trigonal ordered Sc0.5In0.5N (P-3m1, No. 164), under uniaxial strain of +2.4% in the [0001] direction by GGA-PBE → atomic volume 12.5 A^3/atom
In5P3As2 (Cm) by r²SCAN → atomic volume 26.8 A^3/atom
SnGeSeTe (R3m), -1.5% biaxial strain in the (0001) plane by MACE-MPA-0 (machine-learned potential) (remark: doubtful: it relaxed to a cell whose proportions differ from the given one's by over 8%) → atomic volume 28.5 A^3/atom
Co5Ag6Au (P3m1) by PET-OMat-S (machine-learned potential) → atomic volume 15.1 A^3/atom
trigonal In2AlAs2Bi (P3m1, No. 156), at a pressure of 3 GPa by GGA-PBEsol → atomic volume 27.8 A^3/atom
rhombohedral MgAl2As2 (R-3m, No. 166) by r²SCAN → atomic volume 21.4 A^3/atom
monoclinic Sc2InGaN4 (C2, No. 5) by PET-OMAD-S (machine-learned potential) → atomic volume 11.1 A^3/atom
cubic Cs2SiF6 (Fm-3m, No. 225) by GGA-PBEsol → atomic volume 19.2 A^3/atom; vs lab value: volume 19.52 Å³/atom (diffraction)
tetragonal ordered HgSe0.25Te0.75 (P-4m2, No. 115) by GGA-PBEsol → atomic volume 33.2 A^3/atom
SrZrO3 (Cmcm) by PET-OMAD-S (machine-learned potential) → atomic volume 13.7 A^3/atom; vs lab value: SrZrO3 (Pnma): volume 13.79 Å³/atom (diffraction)
HfCo6Ge3Si3 (P-6m2), -1.5% uniaxial strain along [11-20] by GGA-PBEsol → atomic volume 12.2 A^3/atom
Ge2Sc2Te5 (P-3m1) by LDA → atomic volume 26.6 A^3/atom
trigonal InGa5P5As (P3m1, No. 156), under uniaxial strain of +2% in the [0001] direction by PET-MAD-S 1.6+D3(BJ) (machine-learned potential) → atomic volume 21.5 A^3/atom
Zr2AuCuSi4 (P-4m2) by GGA-PBEsol → atomic volume 15.9 A^3/atom
W7Co (Im-3m) by LAK (remark: doubtful) → atomic volume 16.0 A^3/atom
orthorhombic InB7P8 (Pmm2, No. 25), at a pressure of 1.5 GPa by GFN1-xTB (tight binding) (remark: doubtful: it relaxed to a cell whose proportions differ from the given one's by over 8%) → atomic volume 16.0 A^3/atom
monoclinic Mg5ZnO6 (C2/m, No. 12), under uniaxial strain of -3.6% in the [100] direction by GGA-PBEsol → atomic volume 9.2 A^3/atom
rock-salt GeS (Fm-3m, No. 225), at a pressure of 7.5 GPa by MS2 → atomic volume 17.8 A^3/atom; vs lab value: GeS (Pnma) at ambient pressure: volume 20.48 Å³/atom (diffraction)
rhombohedral PbSnS2 (R-3m, No. 166) by LDA → atomic volume 23.8 A^3/atom
FeCoZnSi (F-43m), at 9 GPa by GGA-PBE → atomic volume 11.5 A^3/atom
trigonal ordered GaP0.5As0.5 (P3m1, No. 156), -2% (10-10) biaxial strain by PET-OMat-S (machine-learned potential) → atomic volume 21.7 A^3/atom
orthorhombic HfSnO4 (Pmma, No. 51), -1.5% (100) biaxial strain by r²SCAN → atomic volume 19.9 A^3/atom
famatinite-type Ga0.75Al0.25As, under uniaxial strain of +1% in the [100] direction by GFN1-xTB (tight binding) → atomic volume 23.5 A^3/atom
tetragonal ordered Hf0.5Ti0.5O2 (P-4m2, No. 115) by GGA-PBEsol → atomic volume 10.3 A^3/atom